Computed values

NiAs-type IrSn (P63/mmc), Bi substitutional on Ir, with 16.7% bismuth by GGA-PBEsol → density of states N(E) averaged over approximately EF ± 0.4 eV 0.515 states/eV per atom
monoclinic Al₃Ga₃NAs₅ (Pm, No. 6), neutral V(Al) center (next to 2 N), 24-atom cell by r²SCAN → density of states N(E) averaged over approximately EF ± 0.4 eV 0.236 states/eV per atom
orthorhombic GaIn₂As₂Sb (Pmm2, No. 25), P(As) center (site 3 of 4), 1 in 8 by HSE → calculated largest spacing between adjacent energy levels near the Fermi level 0.278 eV, calculated energy separation between the highest filled and lowest empty states 0.278 eV
tetragonal Al₂AgSc₂ (P4/mbm, No. 127), neutral V(Ag) center, 30-atom cell by r²SCAN → density of states N(E) averaged over approximately EF ± 0.4 eV 0.658 states/eV per atom
orthorhombic lanthanum diselenide (Immm, No. 71), (100) facet, 4.3 Å film by HSE → calculated Eg^dir 2.619 eV
xenotime-type dysprosium arsenate by GGA-PBEsol → unit-cell parameter a 7.065 Å, lattice parameter c 6.301 Å, density 6.366 g/cm^3, ⟨dNN⟩ 1.797 Å; vs expt.: a = 7.06, c = 6.31 Å (diffraction)
SrBiSe2F (P4/nmm), sheet, 1 layer by r2SCAN+D3(BJ) → electron affinity (EA) 4.38 eV
monoclinic MnBaAs₂O₈ (C2/m, No. 12), (100) facet, 8.1 Å film by r2SCAN+rVV10 (remark: not the ground state) → electron affinity (EA) 6.09 eV
tetragonal Pd₄Te (P-42₁c, No. 114) by r2SCAN+SOC (remark: doubtful: it includes the strain energy of another functional's geometry) → formation enthalpy -0.19 eV atom⁻¹
Pt7Pd2 (P-31m) by GGA-PBEsol (remark: without LO-TO splitting) → highest Γ-point phonon frequency 198 1/cm
orthorhombic HgCd₄S₅ (Imm2, No. 44), (010) facet, 10.3 Å film by HSE → calculated Eg^dir 2.135 eV
hexagonal AlIrTa (P-62m, No. 189), (10-10) facet, 6.4 Å film by GGA-PBEsol → electron work function 4.53 eV
tetragonal Cr₄Mo (I4/m, No. 87) by r²SCAN → unit-cell parameter a 6.495 Å, lattice parameter c 2.908 Å
tetragonal GaRh₂CaSi (I4mm, No. 107), (100) facet, 6.2 Å film by HSE → calculated band gap 0.00 eV
NaBaHgBi (F-43m), (110) surface, 14.1 Å film by r2SCAN+SOC → ionization potential (IP) 3.20 eV
orthorhombic Nb₃HfCN₂ (Imm2, No. 44) by GGA-PBEsol → formation enthalpy -1.10 eV atom⁻¹
triclinic MoTa₅Hf₂C₆ (P1, No. 1), neutral V(Ta) center (site 4 of 5), 28-atom cell by GGA-PBEsol → density of states N(E) averaged over approximately EF ± 0.4 eV 0.345 states/eV per atom
orthorhombic PtYSi (Pnma, No. 62), Hf(Y) center, 1 in 8 by GGA-PBEsol → substitution energy 0.64 eV
cubic CaSrSi (F-43m, No. 216), (110) facet, 12.9 Å film by r²SCAN → ionization potential (IP) 3.17 eV
tetragonal NiRu₄V₃ (I4/mmm, No. 139), (100) facet, 6.3 Å film by r2SCAN+rVV10 → density of states N(E) averaged over approximately EF ± 0.2 eV 1.088 states/eV per atom
monoclinic RhPoBr (C2/m, No. 12), 2D sheet, 2 layers by BEEF-vdW → calculated Eg^dir 0.894 eV
orthorhombic CoLa₂O₄ (Cmce, No. 64), S(O) center (6-fold site), 1 in 16 by r²SCAN (remark: doubtful: two programs disagree under PBEsol) → substitution energy 3.77 eV
W7Cr6 (R-3m), (10-11) surface, 12.4 Å film by r²SCAN → electron work function 4.50 eV
orthorhombic Al₃Ni₅ (Pbam, No. 55), (100) facet, 4.9 Å film by MEAM (force field) → surface energy per unit area 1.80 J/m²
tetragonal NbTiHf₂N₄ (I-4m2, No. 119), (100) facet, 6.6 Å film by HSE (remark: doubtful: it includes the strain energy of another functional's geometry) → surface energy per unit area 1.45 J/m²
In8N5As3 (P3m1), neutral In vacancy (site 7 of 8), 48-atom cell by GGA-PBEsol (remark: doubtful) → density of states N(E) averaged over approximately EF ± 0.4 eV 0.167 states/eV per atom
ilmenite-type zinc metasilicate (R-3, No. 148), (11-20) facet, 9.5 Å film by HISS → calculated band gap 5.78 eV
triclinic K₂Sb₂SSe₃ (P1, No. 1) by HSE → unit-cell parameter a 6.559 Å, cell length b 6.696 Å, lattice parameter c 7.138 Å, density 3.670 g/cm^3, ⟨dNN⟩ 2.714 Å, average distance d_avg from Se to the 2 nearest atoms 2.724 Å
rhombohedral Sn₆B₃O₉Br₂Cl (R3, No. 146) by HSE → V/N 19.3 Å^3/atom
hexagonal PdLaP (P6₃/mmc, No. 194), (11-20) facet, 6.3 Å film by SG4 → density of states N(E) averaged over approximately EF ± 0.2 eV 0.197 states/eV per atom
tetragonal Bi₂Sc₄O (I4/mmm, No. 139), (100) facet, 6.4 Å film by HSE → density of states N(E) averaged over approximately EF ± 0.2 eV 0.910 states/eV per atom
La2RuIr3 (P63/mmc) by PET-OMat-S (machine-learned potential) → lowest optical phonon frequency at Γ (imaginary shown as negative) 57.41 1/cm